Simulation summary

PBE run on SiGe in Imm2 finished: G_VRH = 54.98 GPa, Young's modulus E in the Hill approximation = 132.4 GPa
PET-OMAD-S (machine-learned potential) run on Hg2CdSe3 in Cm finished: G_VRH = 14.00 GPa, Young's modulus E in the Hill approximation = 38.44 GPa
PBEsol run on TiVO4 in I-4m2, started as Pmn21 finished: G_VRH = 46.25 GPa, Young's modulus E in the Hill approximation = 127.9 GPa, maximum zone-centre vibrational frequency of the computational cell = 617.0 cm-1, largest on-site spin moment = 0.730 Bohr magnetons, structural energy difference relative to the P-421m form = 14.12 meV/atom, Poisson's ratio (Voigt–Reuss–Hill average) = 0.383
PET-OMat-S (machine-learned potential) run on Cd2Hg2SSeTe2 in Pmm2 finished: G_VRH = 13.52 GPa, Young's modulus E in the Hill approximation = 36.36 GPa, Poisson's ratio (Voigt–Reuss–Hill average) = 0.345, aggregate compressional wave velocity V_P = 2.998 km/s, shear sound speed (polycrystalline) = 1.458 km/s, θ_D from elastic constants = 153.0 K
PBEsol run on wurtzite gallium monoarsenide in P63mc finished: G_VRH = 42.61 GPa, Young's modulus E in the Hill approximation = 106.1 GPa, elastic stiffness constant C11 = 132.4 GPa, elastic stiffness constant C12 = 44.96 GPa, elastic stiffness constant C13 = 29.01 GPa [measured: GaAs (F-43m): Young's modulus 117 GPa; GaAs (zincblende, F-43m): shear modulus 48.8 GPa (isotropic polycrystal average)]
MACE-MPA-0 (machine-learned potential) run on Ga2Zn3Ag3 in Amm2 finished: G_VRH = 14.92 GPa, Young's modulus E in the Hill approximation = 41.71 GPa, Poisson's ratio (Voigt–Reuss–Hill average) = 0.398, aggregate compressional wave velocity V_P = 3.272 km/s, shear sound speed (polycrystalline) = 1.345 km/s, θ_D from elastic constants = 177.7 K
SevenNet-l3i5 (machine-learned potential) run on A15 trivanadium silicide in Pm-3n finished: G_VRH = 53.40 GPa, Young's modulus E in the Hill approximation = 145.7 GPa, elastic stiffness constant C11 = 249.0 GPa, elastic stiffness constant C12 = 143.2 GPa, elastic stiffness constant C44 = 53.72 GPa, Poisson's ratio (Voigt–Reuss–Hill average) = 0.364 [measured: Young's modulus 213 GPa (ultrasonic), C11 287.3 GPa (A15, single crystal, 298 K), C12 151 GPa (single crystal, 77 K, ultrasonic), C44 80.99 GPa (A15, single crystal, 298 K), Poisson's ratio 0.298]
PET-OMat-S (machine-learned potential) run on WV2HfN2 in P4mm finished: G_VRH = 119.6 GPa, Young's modulus E in the Hill approximation = 309.4 GPa, elastic stiffness constant C11 = 388.8 GPa, elastic stiffness constant C12 = 205.1 GPa, elastic stiffness constant C13 = 159.3 GPa, elastic stiffness constant C33 = 420.1 GPa